First-principles data

## TaTe$_{2}$, free-standing 2D crystal
r²SCAN results
work function φ: 4.97 eV

## Na4MnFeCl8 [P2/m]
HSE06 results
remark: doubtful
computed largest energy gap near the Fermi level: 4.048 eV

## tetragonal HfZrTiN$_{3}$ [I4mm]
PET-OMat-S (machine-learned potential) results
bulk modulus K: 248 GPa

## trigonal AlSb [P3m1], substitutional Sn impurity at the Sb site (SnSb), doped at 1 in 18, biaxially strained by +2.25% in the (0001) plane
LDA results
lattice constant a: 4.418 angstrom
unit-cell edge length c: 7.042 angstrom
average distance from the dopant site to its 4 nearest neighbors: 2.644 angstrom
volumetric strain based on volume per atom: 0.048 %

## CsCl-type FeRh
MACE-MPA-0 (machine-learned potential) results
V/N: 13.7 Å3/atom
measured: volume = 13.41 Å³/atom (diffraction)

## orthorhombic GeSiO$_{4}$(010) [Cmmm], d$_{slab}$ = 15.3 Å
r2SCAN+rVV10 results
computed direct band gap: 2.751 eV

## monoclinic Li$_{3}$Zn$_{2}$SbO$_{6}$(010) [C2/m], d$_{slab}$ = 4.6 Å
PBE0@PBE results
computed direct band gap: 4.529 eV

## zinc-blende AlAs [F-43m], (110) surface, 10.1 Å film
BLYP results
remark: doubtful: it includes the strain energy of another functional's geometry
surface energy σ: 0.60 J/m²

## monoclinic AlBNAs(010) [Cm], d$_{slab}$ = 3.9 Å
PBEsol results
DOS near E$_{F}$ (about ±0.2 eV): 0.461 states/eV per atom

## D022 VAl$_{3}$ [I4/mmm]
vdW-DF results
remark: doubtful
DOS near E$_{F}$ (about ±0.2 eV): 0.190 states/eV per atom

## Ca9Sn2GeO3 [P-3m1]
revTPSS results
remark: doubtful: it includes the strain energy of another functional's geometry
E$_{f}$: -1.67 eV/atom

## trigonal CdZnSSe [P3m1], neutral missing Se atom (VSe), 36-site supercell
rSCAN results
computed largest energy gap near the Fermi level: 1.850 eV
computed HOMO-LUMO gap: 1.850 eV
measured: Cd0.5Zn0.5S0.5Se0.5 (wurtzite, P63mc): band gap = 2.43 eV (film, 300 K, optical transmission)

## trigonal PtNiAl$_{3}$ [P3m1]
SevenNet-l3i5 (machine-learned potential) results
modulus of rigidity (Hill average): 48.92 GPa
modulus of elasticity (Hill average): 132.6 GPa
C$_{11}$: 215.9 GPa
C$_{12}$: 124.1 GPa
C$_{13}$: 107.2 GPa
C$_{33}$: 267.1 GPa

## trigonal Mg$_{3}$Zn$_{2}$CdS$_{3}$Se$_{3}$ [P31m]
PBE results
computed energy band gap: 1.84 eV

## tetragonal GdErV$_{2}$O$_{8}$ [I$\bar{4}$m2]
r²SCAN results
remark: doubtful: it includes the strain energy of another functional's geometry
E$_{f}$: -3.18 eV/atom

## β-NiAl(110), d$_{slab}$ = 8.0 Å
PBE results
remark: doubtful: the k-mesh, or the interpolation on it, may be too coarse
DOS near E$_{F}$ (about ±0.2 eV): 0.520 states/eV per atom

## In [Im-3m]
r²SCAN results
V/N: 26.6 Å3/atom
measured: In (I4/mmm): volume = 25.49 Å³/atom (diffraction)

## Sc2V [P-6m2]
PBE results
DOS near E$_{F}$ (about ±0.2 eV): 1.013 states/eV per atom
mean magnitude of the group velocity on the Fermi surface: 2.772 10⁵ m/s
spin polarization P close to the Fermi level: -45.13 %
largest on-site spin moment: 1.287 Bohr magnetons

## trigonal In$_{3}$P$_{2}$Sb [P3m1], substitutional Te impurity at the Sb site (TeSb), 1 out of 4
r²SCAN results
lattice constant a: 4.344 angstrom
unit-cell edge length c: 10.69 angstrom
average distance from the dopant site to its 4 nearest neighbors: 2.892 angstrom
volumetric strain based on volume per atom: 1.234 %

## HgZnSSe [P3m1], (11-20) surface, 4.1 Å film
r²SCAN results
valence band maximum below the vacuum level: 6.20 eV

## monoclinic CdZn$_{3}$O$_{4}$(010) [Cm], d$_{slab}$ = 6.6 Å
PBE results
computed direct band gap: 1.336 eV
measured: CdZn3O4 (alloy, P63mc): band gap = 2.46 eV (film, near-band-edge luminescence)

## cubic Na$_{3}$AgLi$_{4}$S$_{4}$ [P$\bar{4}$3m]
HSE06 results
remark: doubtful: it includes the strain energy of another functional's geometry
formation energy referenced to the F$\bar{4}$3m phases of NaLiS and AgLiS: 0.510 meV per atom

## trigonal Cd$_{3}$Se$_{2}$Te [P3m1], substitutional S impurity at the Se site (SSe) (site 1 of 2), 1 out of 18
r2SCAN+D4 results
computed largest energy gap near the Fermi level: 0.549 eV
computed HOMO-LUMO gap: 0.549 eV

## cubic Ga$_{4}$SbP$_{3}$ [P$\bar{4}$3m]
r2SCAN0 results
computed energy band gap: 1.99 eV